At the DFT-PBE level, FeCl3 (space group Pm-3m, no. 221) (external pressure of 8 GPa) shows a theoretical energy band gap of 0.53 eV.
According to DFT-PBEsol, TiO2 (space group P3_121, no. 152) has a theoretical energy band gap of 3.39 eV. Experiment gives TiO2 (phase not stated) a band gap of 3.03 eV (0 K, direct).
According to DFT-PBEsol, B32 AlLi (biaxially strained by +0.75% in the (001) plane) has a theoretical energy band gap of 0.00 eV. When unstrained AlLi (NaTl type, Fd-3m) is measured, the band gap is 0 eV (metallic, no gap).
At the HSE06@PBE level, β-Si3N4 (external pressure of 8 GPa) shows a theoretical energy band gap of 5.89 eV. In experiments on Si3N4 (amorphous) at ambient pressure, the band gap is 5.0 eV (stoichiometric).
At the DFT-r2SCAN level, B2NP (space group R3m) shows a theoretical energy band gap of 0.51 eV.
According to PBE+D3(BJ), BiSnSbS4 (space group I-4m2, no. 119) (external pressure of 3 GPa) has a theoretical energy band gap of 0.00 eV.
According to GW (G0W0@PBE), SiGe (space group C2/m, no. 12) (biaxially strained by +1.5% in the (100) plane) has a theoretical energy band gap of 0.77 eV. In the lab, Si0.5Ge0.5 (alloy, amorphous) shows an optical gap of 1.45 eV (film, hydrogenated a-Si,Ge:H, about 50 at.% Ge, glow discharge, Tauc plot).
According to HSE06@PBE, SnGeSiN4 (space group Pm, no. 6) (uniaxial strain ∥ [100]: +1%) has a theoretical energy band gap of 2.99 eV.
According to DFT-r2SCAN, SiGe7 (space group Amm2, no. 38) has a theoretical energy band gap of 0.35 eV.
According to HSE06@PBE, hexagonal BN (biaxially strained by +2% in the (0001) plane) has a theoretical energy band gap of 4.64 eV. Measurements on unstrained BN (P63/mmc) find an optical gap of 5.96 eV (luminescence excitation).
According to DFT-PBEsol, GeSi2N4 (space group P2_1/m, no. 11) (uniaxial strain ∥ [010]: +1.6%) has a theoretical energy band gap of 3.48 eV.
According to DFT (LDA), NiSi2 (space group Fm-3m) (-1.5% biaxial strain in the (001) plane) has a theoretical energy band gap of 0.00 eV.
At the DFT-r2SCAN level, TiSiO4 (space group C2/m, no. 12) shows a theoretical energy band gap of 2.98 eV.
According to DFT-PBEsol, VZrH4 (space group R-3m, no. 166) has a theoretical energy band gap of 0.00 eV.
At the DFT (LDA) level, MnP-type FeP (space group Pnma, no. 62) (remark: not the ground state) shows a theoretical energy band gap of 0.00 eV.
According to PW91, HfZrCN (space group R3m) (-1% biaxial strain in the (0001) plane) has a theoretical energy band gap of 0.00 eV.